DFT results

We ran DFT-r2SCAN on cubic Al₂Pd (space group #225) ([110]–[001] shear strain: +4.5%) and found that its density of states N(E) averaged over approximately EF ± 0.2 eV is 0.367 states/eV per atom, its avg. Fermi velocity vF is 10.92 10⁵ m/s, its strain energy per atom is 4.043 meV/atom and its shearing stress is 1.807 GPa. We ran BLYP on cubic HfK₂O₆Ru (space group #225) (using the K₂NbRuO₆ cell parameters) and found that its calculated bandgap energy is 0.00 eV. We ran DFT-PBEsol on tetragonal Mg₂NbPd₃ (space group #123) and found that its E_f is -0.56 eV/atom. When tetragonal Cu₂HfZr₃ (space group #123) is calculated with DFT-HSE06, the E_f is -0.05 eV/atom. When MgZnSe2 (space group R3m) (-3% biaxial strain in the (0001) plane) is calculated with DFT-r2SCAN, the strain energy per atom is 15.67 meV/atom and the average in-plane stress (tensile positive) is -3.500 GPa. When TiTa2W3 (space group P4/mmm) is calculated with PET-MAD-S 1.6 (machine-learned potential) (remark: without LO-TO splitting), the highest-frequency Γ mode without LO–TO splitting is 263 cm⁻¹. When rhombohedral B₆V₂W (space group #166) is calculated with DFT-PBEsol, the wavenumber of the lowest-lying optical phonon at the Brillouin zone centre (negative if imaginary) is 199.1 cm⁻¹. We ran DFT (LDA) on delafossite copper gallium oxide (space group #166) (uniaxial [0001] strain of +1.6%) and found that its volume per atom is 10.6 Å^3/atom. As measured, unstrained CuGaO2 (R-3m) has a volume of 11.32 Å³/atom (diffraction). When tetragonal Al₂SnTe (space group #122) is calculated with PET-OMAD-S (machine-learned potential) (remark: without LO-TO splitting), the highest-frequency Γ mode without LO–TO splitting is 337 cm⁻¹. When Ti3Co2In3 (space group P-62m) (on the lattice of Zr3Co2In3) is calculated with DFT-HSE06, the density of states N(E) averaged over approximately EF ± 0.2 eV is 0.241 states/eV per atom. We ran DFT-PBEsol on orthorhombic H₄KRb₂Tl (space group #65) and found that its average electron effective mass is 0.48 mₑ. When tetragonal Ag₂Ca₄CoCuN₂ (space group #139) is calculated with DFT-r2SCAN (remark: without LO-TO splitting), the highest-frequency Γ mode without LO–TO splitting is 738 cm⁻¹. We ran DFT-HSE06 on hexagonal Ge₂SiTi₃W₃ (space group #189) and found that its wavenumber of the lowest-lying optical phonon at the Brillouin zone centre (negative if imaginary) is 116.4 cm⁻¹. We ran AM05 on L12 Ni₃Pt and found that its magnetic moment per atom is 0.57 μ_B/atom. Measurements on Ni3Pt (Pm-3m) find a saturation moment per atom of 0.38 μB (Cu3Au type (L1_2), ordered, annealed, ordered; extrapolated to 0 K). When monoclinic Cu₂HfS₃ (space group #12) is calculated with PET-OMAD-S (machine-learned potential), the volume per atom is 17.9 Å^3/atom. We ran rVV10 on CaPb2Br6 (space group R-3m) and found that its E_f is -1.56 eV/atom.